Simulation summary

LDA run on Pd2InF8 (space group C2/m), -1% uniaxial deformation along [010] finished: density of states within about 0.4 eV of the Fermi level = 0.259 states/eV per atom, energy relative to the unstrained cell = 0.358 meV/atom, uniaxial stress, positive in tension = -0.988 GPa
vdW-DF3-opt2 run on Ta2Co (space group I4/mcm) finished: volume = 15 Å³/atom; vs experiment: volume = 15.49 Å³/atom (diffraction)
PET-OMAD-S (machine-learned potential) run on CaTlSbBr3Cl3 (space group P1) finished: volume = 34 Å³/atom
HSE06 run on W2N (space group P63/mmc), +0.8% biaxial strain in the (0001) plane finished: volume = 12 Å³/atom
PBEsol run on In4AlAs3Sb2 (space group R3m), biaxial ε∥ = +0.75%, (0001) plane finished: volume = 30 Å³/atom
WC run on PtZn2Ga (space group P4/mmm) finished: volume = 15 Å³/atom
r2SCAN run on yttrium orthoaluminate (YAlO3) (space group Imma), -2% uniaxial deformation along [100] finished: calculated smallest direct gap = 4.975 eV
PBEsol run on bismuth oxyselenide (Bi2O2Se) (space group I4/mmm), biaxial ε∥ = +3%, (110) plane finished: strain normal to the (110) plane = -1.647 %
HSE06 run on NaAgPtH6 (space group P312) (remark: without LO-TO splitting) finished: highest zone-center phonon frequency = 2120 cm-1
HISS run on Y2ZnIn (space group P4/mmm) finished: density of states within about 0.2 eV of the Fermi level = 0.488 states/eV per atom, mean Fermi velocity = 5.100 10⁵ m/s, shear modulus (Hill average) = 41.86 GPa, Young's modulus (Hill average) = 103.2 GPa, elastic constant C11 = 94.59 GPa, elastic constant C12 = 47.49 GPa
PET-OMat-S (machine-learned potential) run on Ga2AlPAs2 (space group P3m1), biaxial ε∥ = -0.75%, (0001) plane finished: energy relative to the unstrained cell = 1.202 meV/atom, mean in-plane stress, positive in tension = -1.163 GPa
PET-MAD-S 1.6 (machine-learned potential) run on V4GaAlN2 (space group P-6m2) finished: bulk modulus = 197 GPa
MACE-MPA-0 (machine-learned potential) run on Ta4VCN4 (space group P3m1) finished: lowest optical phonon at the zone centre (negative if imaginary) = 52.04 cm⁻¹
SevenNet-0 (machine-learned potential) run on CsZn2BO3Cl2 (space group R32), biaxial ε∥ = -1.5%, (0001) plane finished: volume = 24 Å³/atom
r2SCAN run on La2SH4 (space group R-3m) finished: hole mass (harmonic mean over directions) = 0.367 m_e
r2SCAN run on cerium oxyselenide (Ce2O2Se) (space group P-3m1) finished: volume = 20 Å³/atom
MACE-MPA-0+D3(BJ) (machine-learned potential) run on ScGeNO2 (space group Imma) finished: lowest optical phonon at the zone centre (negative if imaginary) = -173.1 cm⁻¹
PBE0 run on Ga8PAs7 (space group R3m) finished: calculated band gap = 2.1 eV
r2SCAN run on Cs2CoS2F (space group P-3m1), [0001] axis strained by +2.25%, remaining dimensions unchanged finished: lowest optical phonon at the zone centre (negative if imaginary) = 45.76 cm⁻¹, mean electronic relative permittivity = 6.758, long-wavelength refractive index (mean over directions) = 2.599
HSE06 run on TaRhPt (space group P63/mmc) finished: elastic constant C33 = 446.1 GPa, elastic constant C44 = 54.48 GPa, Poisson's ratio (Hill average) = 0.364, longitudinal speed of sound in a polycrystal = 4.753 km/s, transverse speed of sound in a polycrystal = 2.198 km/s, elastic Debye temperature = 296.3 K
PET-OMat-S (machine-learned potential) run on Au3Pd2In (space group P-6m2) finished: formation energy = -0.1 eV/atom
PBEsol run on TaTiN2 (space group P321) finished: formation energy = -1.5 eV/atom
r2SCAN run on dicalcium silicate (Ca2SiO4) (space group Pbam) finished: mean electronic relative permittivity = 3.472, long-wavelength refractive index (mean over directions) = 1.863; vs experiment: Ca2SiO4 (larnite): refractive index = 1.715 (at 589 nm, single tabulated value)
r2SCAN run on strontium fluoride (SrF2) (space group P-62m) finished: density = 4.781 g/cm³, mean distance to the nearest neighbour = 2.493 Å, lattice constant a = 6.384 Å, lattice constant c = 3.709 Å, mean distance from the Sr site to its 9 nearest neighbours = 2.566 Å; vs experiment: SrF2 (Fm-3m): density = 4.24 g/cm³ (293 K)
AM05 run on L21 YPd2Sn, pressure: 10 GPa finished: volume = 17 Å³/atom; vs experiment: YPd2Sn (Fm-3m) at ambient pressure: volume = 18.81 Å³/atom (diffraction)
r2SCAN+SOC run on Nb7Au (space group P4/mmm) finished: density of states within about 0.2 eV of the Fermi level = 0.847 states/eV per atom
r2SCAN+SOC run on NaCaLaBr6 (space group P3), -2.25% biaxial strain in (11-20), no Poisson relaxation finished: calculated smallest direct gap = 3.545 eV
PBEsol run on GaBP2 (space group P-4m2), -0.5% uniaxial deformation along [001] finished: lowest optical phonon at the zone centre (negative if imaginary) = 161.4 cm⁻¹, mean lattice thermal conductivity at 300 K = 79.98 W/(m K), lattice thermal conductivity across the c axis at 300 K = 88.38 W/(m K), lattice thermal conductivity along the c axis at 300 K = 63.17 W/(m K), mean lattice thermal conductivity at 300 K with a single isotope of each element = 87.50 W/(m K)
PBEsol run on CsSrScI6 (space group P312) finished: bulk modulus = 9 GPa
mBEEF run on HgAsAlSeTe3 (space group P1) finished: mean electron effective mass = 0.39 m_e
PBEsol run on In2Ga2SbAs3 (space group C2) finished: calculated band gap = 0.0 eV
HSE06 run on W2Al (space group P-3m1) finished: elastic constant C13 = 118.4 GPa, elastic constant C33 = 494.5 GPa, elastic constant C44 = 93.06 GPa, Poisson's ratio (Hill average) = 0.304, longitudinal speed of sound in a polycrystal = 5.313 km/s, transverse speed of sound in a polycrystal = 2.822 km/s